a Pourbaix diagram (r²SCAN+U, with tabulated energies of ions and oxides) run on AgV2O6 in P-1, pH: 7 finished: Pourbaix decomposition energy at pH 7 and 1.23 V = 0.07 eV/atom, dissolved plus gaseous atom fraction on an O- and H-free basis (pH = 7, E = 1.23 V) = 100 %, volume of oxygen-bearing solid decomposition products relative to the original volume at 1.23 V and pH 7 = 0.0